When barium titanium sulfide in P3m1 is calculated with optB88-vdW (remark: without LO-TO splitting), the top optical phonon is 397 cm⁻¹. In the lab, BaTiS3 (hexagonal room-temperature phase, P63cm) shows a highest zone-centre phonon of 385 cm⁻¹ (300 K, polarized Raman).
We ran MACE-MPA-0 (machine-learned potential) on a two-dimensional crystal of Nb4Te3SSe4 (uniaxial Δa/a0 = +3.2%, with a the shortest lattice vector) and found that its energy relative to the unstrained cell is 1.321 meV/atom and its uniaxial stress, positive in tension is 0.866 N/m.